Formula, Space group, System, Method, Remark, Result, measured
ordered Ge0.5Si0.5S2, "I-4, #82", -, HSE06@PBE, -, theoretical maximum bandgap in the neighbourhood of the Fermi energy 3.418 eV; theoretical E_LUMO − E_HOMO 3.418 eV, -
CdHgTeSe, "Pm, #6", -, DFT-PBE, -, theoretical bandgap energy 0.0 eV, -
Rb2Sn2Cl5Br, Cmmm, -, DFT-PBE, -, m_h* (harmonic average over directions) 0.079 m0, -
rhombohedral bismuth(11-20) surface, "R-3m, #166", 18.1 Å film, MACE-MPA-0 (machine-learned potential), -, surface energy σ 0.3 J m-2, Bi (phase not stated): mean surface energy = 0.55 J/m² (523 K)
iron palladium(11-20) surface, "R-3m, #166", 9.3 Å film, DFT-PBEsol, -, surface energy σ 2.0 J m-2, -
HfSnS2Se2, "P2/m, #10", "two-dimensional (2D) nanosheet, 1 layer", rev-vdW-DF2, -, N(E) within ~0.2 eV of E_F 0.201 states/eV per atom, -
ordered Ga0.6Al0.4As, "Cm, #8", "Zn_Ga defect (site 1 of 3), 1 in 9", SevenNet-l3i5 (machine-learned potential), -, substitution energy 0.3 eV, -
anatase-type zirconium dioxide(001) surface, -, 13.3 Å film, HSE06@PBE, -, theoretical smallest direct gap 5.261 eV, "bulk ZrO2 (monoclinic, P21/c): smallest direct gap = 5.3 eV (electron energy loss spectroscopy)"
FeB-type hafnium monosilicide(100) surface, -, 13.7 Å film, DFT-PBEsol, -, surface energy σ 2.7 J m-2, -
Ga3AsBi2(010) surface, "Imm2, #44", 19.4 Å film, PBE+D4, -, N(E) within ~0.2 eV of E_F 0.042 states/eV per atom, -
Ga2ScAlP4, "I212121, #24", -, DFT-PBEsol, -, ΔE_f -0.5 eV atom⁻¹, -
HfPtSe3Te, "Pm, #6", "two-dimensional (2D) nanosheet, 2 layers", r²SCAN+D3(BJ), -, N(E) within ~0.2 eV of E_F 0.151 states/eV per atom, -
In2SSe2, "Cm, #8", -, DFT (LDA), -, conduction-band effective mass 0.28 m0, -
WPt2, "Immm, #71", "Ta_W defect, 1 in 9", PET-OMAD-S (machine-learned potential), -, substitution energy -1.3 eV, -
YSb, -, "(001) film, about 9 Å thick, with Lu for the outermost Y", DFT-PBE, -, average nearest-neighbour interatomic distance 3.027 Å; thickness t measured between outermost atomic centres 6.377 Å; nearest-neighbor distance between a substituted site and the rest of the film 2.945 Å, -
Li3In, I4/mmm, -, DFT-PBE, -, N(E) within ~0.4 eV of E_F 0.381 states/eV per atom, -
Ge5SSe2Te2, "Cm, #8", -, PET-OMat-S (machine-learned potential), without LO-TO splitting, ω_max(Γ) 236 cm-1, -
CsKO(110) surface, "F-43m, #216", 7.0 Å film, HSE06@PBE, -, ionization potential 3.4 eV, -
ordered Si0.625Ge0.375, "P-43m, #215", "V_Si^0 defect (next to 3 Ge and 1 Si), 32-atom cell", DFT-PBEsol, -, average outward relaxation of the first-neighbor shell around the defect -0.174 Å; largest host-atom relaxation distance 0.227 Å, -
Ga3PAs2(100) surface, "Imm2, #44", 7.9 Å film, DFT-PBEsol, -, surface energy σ 0.7 J m-2, -
Hf3SnSe2S6, -, "V_Se^0 defect in a sheet, 36-atom cell", DFT-HSE06, -, ionization potential 6.5 eV, -
alpha-lithium aluminum hexahydride, -, "Hg_Al defect (site 2 of 2), 1 in 4", DFT-PBEsol, "doubtful: the moment doesn't fit the electron count, so bands are partly filled on this k-mesh", total spin moment per cell 0.852 Bohr magnetons; largest atomic spin magnetic moment 0.100 Bohr magnetons, -
Hf2TaNb2N5, "Imm2, #44", -, SevenNet-0 (machine-learned potential), -, ΔE_f -1.3 eV atom⁻¹, -
Mg2Sn5GeO8, "Pm, #6", -, DFT-PBEsol, -, Sn–neighbour distance averaged over the 4 closest atoms 2.236 Å; Ge–neighbour distance averaged over the 4 closest atoms 2.079 Å, -